DFT results

Within WC, Cu1 Fe2 Zr3 in P4/mmm, tetragonal is found to have a density of states within about 0.2 eV of the Fermi level of 0.742 states/eV per atom.
A neutral As-on-In antisite (AsIn) (site 6 of 7) in As5 Ga1 In7 P3 in P1, triclinic (32-atom cell, from the pure elements) was studied in PBEsol, where its defect formation energy equals 1.70 eV.
Within HSE06, Cu1 O7 Rb4 Si2 in P-1, triclinic is found to have a theoretical widest gap near the Fermi level of 3.674 eV, a theoretical gap between filled and empty levels of 3.674 eV and a largest spin moment on one atom of 0.688 μB.
Ni3Al (trinickel aluminide) in Pmmn, orthorhombic was studied in MACE-MPA-0 (machine-learned potential), where its energy of formation equals -0.40 eV per atom. Experiment gives Ni3Al (L1_2, Pm-3m) a formation enthalpy of -36.6 kcal/mol.
Within PET-OMat-S (machine-learned potential), Cd on the Sb site (CdSb) in filled skutterudite CaFe4Sb12 (1 in 24) is found to have a substitution energy of 1.33 eV.
Zr substituting for Y in YAG (Y3Al5O12) in Ia-3d (1 in 12) was studied in DD-RSH-CAM, where its theoretical widest gap near the Fermi level equals 4.990 eV, its theoretical gap between filled and empty levels equals 3.198 eV, its net spin moment of the cell equals 1 μB and its largest spin moment on one atom equals 0.666 μB. Experiment gives undoped Y3Al5O12 (Ia-3d) an optical gap of 6.9 eV (295 K, host exciton peak).
A 2D form of Co1 Mn2 O6 was studied in HSE03 (remark: not the ground state), where its largest spin moment on one atom equals 3.010 μB.
Within r2SCAN, BeZnGe2As4 in I-4 is found to have a hole mass (harmonic mean over directions) of 0.158 m_e, a shear modulus (Hill average) of 50.81 GPa, a Young's modulus (Hill average) of 124.2 GPa, an elastic constant C11 of 122.2 GPa, an elastic constant C12 of 50.62 GPa and an elastic constant C13 of 50.27 GPa.
A (0 1 0)-oriented surface of Ge2 Ni1 Pt1 in P2_1/m, monoclinic (5.4 Å film) was studied in PET-OMat-S (machine-learned potential), where its surface energy equals 1.15 J/m².
Ga on the Co site (GaCo) (next to 4 Al and 4 Hf) in Al2 Co3 Hf1 in P-3m1, trigonal (1 in 18) was studied in PBEsol, where its lattice constant a equals 4.158 Å, its lattice constant c equals 10.25 Å, its mean distance from the doped site to its 8 nearest neighbours equals 2.634 Å and its change in volume per atom equals 1.387 %.
Heusler ScPd2In in Fm-3m, cubic was studied in r2SCAN, where its lattice constant a equals 6.533 Å.
HfS3 in P21/m was studied in PET-OMat-S (machine-learned potential) (remark: doubtful: it includes the strain energy of another functional's geometry), where its energy of formation equals -1.20 eV per atom.
Within HSE06, Be substituting for Cu in stannite Cu2HgGeS4 in I-42m (1 in 8) is found to have a theoretical widest gap near the Fermi level of 1.091 eV. In experiments on undoped Cu2HgGeS4 (high-temperature orthorhombic, Pmn21), the band gap is 1.6 eV.
Within r2SCAN, Co4 Pd1 Pt3 in P4/mmm, tetragonal is found to have a density of states within about 0.4 eV of the Fermi level of 0.846 states/eV per atom, a spin polarisation near the Fermi level of -64.93 % and a largest spin moment on one atom of 2.171 μB.
Within GAM, a (1 1 0)-oriented surface of Ba1 In2 Y1 in P4/mmm, tetragonal (13.8 Å film) is found to have a work function of 2.97 eV.
Within SevenNet-0 (machine-learned potential), Ba1 Ge1 Li2 O4 in I-42m, tetragonal (remark: without LO-TO splitting) is found to have a top optical phonon of 654 cm⁻¹.